Computed values

Compound; Space group; Case; Theory; Result; experimental value
MgCdZnSe3; P3m1; -; HSE06; "theoretical widest gap near the Fermi level 2.055 eV; theoretical gap between filled and empty levels 2.055 eV"; -
LaAgMo2O8; I-4; W substituting for Mo (site 1 of 2), 10% W; HSE06; "theoretical widest gap near the Fermi level 4.315 eV; theoretical gap between filled and empty levels 4.315 eV"; -
ordered In0.25Ga0.75P0.5Sb0.5; P-4m2; -; r2SCAN+SOC; "theoretical widest gap near the Fermi level 0.231 eV; theoretical gap between filled and empty levels 0.231 eV"; -
BaGaAlS4; P4/nbm; -; DD-RSH-CAM; "theoretical widest gap near the Fermi level 4.718 eV; theoretical gap between filled and empty levels 4.718 eV"; -
GaTaO4; I4_1md; Ta-site Hf, sublattice concentration 1/8; HSE06; "theoretical widest gap near the Fermi level 3.913 eV; theoretical gap between filled and empty levels 0.000 eV"; undoped GaTaO4 (P2/c): band gap 4.61 eV (powder, diffuse reflectance)
AlAsSe3; C2/m; neutral Al-on-As antisite, 30-atom host supercell; HSE06+D3(BJ); "theoretical widest gap near the Fermi level 1.646 eV; theoretical gap between filled and empty levels 1.646 eV"; -
MgB4; Pnma; B-site As (6-fold site), sublattice concentration 1/32; AK13; "theoretical widest gap near the Fermi level 0.219 eV; theoretical gap between filled and empty levels 0.000 eV"; -
KAgCO3; Ibca; -; r2SCAN+D4; "theoretical widest gap near the Fermi level 2.692 eV; theoretical gap between filled and empty levels 2.692 eV"; -
Al2Ge2O7; P21/m; In substituting for Ge (site 1 of 2), 1 in 8; SOGGA11-X; "theoretical widest gap near the Fermi level 4.957 eV; theoretical gap between filled and empty levels 4.957 eV; net spin moment of the cell 1 μB; largest spin moment on one atom 0.434 μB"; -
M'-type YTaO4; -; -; DD-r2SCANH; "theoretical widest gap near the Fermi level 6.717 eV; theoretical gap between filled and empty levels 6.717 eV"; band gap 5.1 eV (powder, absorption edge and luminescence excitation)
anatase (TiO2); -; O-site Se, sublattice concentration 1/20; HISS; "theoretical widest gap near the Fermi level 2.443 eV; theoretical gap between filled and empty levels 2.443 eV"; undoped TiO2 (anatase, I41/amd): band gap 3.29 eV
ordered CuGaSe0.5Te1.5; C2; -; SG4; "theoretical widest gap near the Fermi level 0.249 eV; theoretical gap between filled and empty levels 0.249 eV"; -